Calculated properties

crystal; symmetry; experiment; functional; calculated minimum direct energy gap [eV]
α-lanthanum metaborate; -; -; HSE06 hybrid DFT; 7.40
orthorhombic germanium monosulfide; Pnma, #62; smallest direct gap = 1.6 eV (single crystal, room-temperature absorption); HSE06 hybrid DFT; 1.57